{"formula": "NbSi2CGe2", "sg": "P3m1", "xc": "GGA-PBE", "remark": "doubtful: it includes the strain energy of another functional's geometry", "ΔHf [eV per atom]": 0.24}
{"formula": "Pd2NiP", "sg": "I-4", "xc": "GGA-PBE", "highest spin moment of any atom [μB]": 0.000}
{"formula": "PtAs2 (platinum diarsenide)", "sg": "Pa-3, cubic", "xc": "MACE-MPA-0 (machine-learned potential)", "remark": "doubtful: it includes the strain energy of another functional's geometry", "ΔHf [eV per atom]": -0.53, "expt.": "formation enthalpy = -176 kJ/mol, or -0.607 eV per atom (give or take 0.051, at 298 K, from decomposition pressures by torsion effusion)"}
{"formula": "HfZrO4", "sg": "Pc", "case": "+0.5% biaxial strain in the (010) plane", "xc": "GGA-PBEsol", "low-frequency dielectric constant": 19.5, "expt.": "Hf0.5Zr0.5O2 (ferroelectric orthorhombic, Pca21): static permittivity = 40 (film, 10 nm, C-V measurement)"}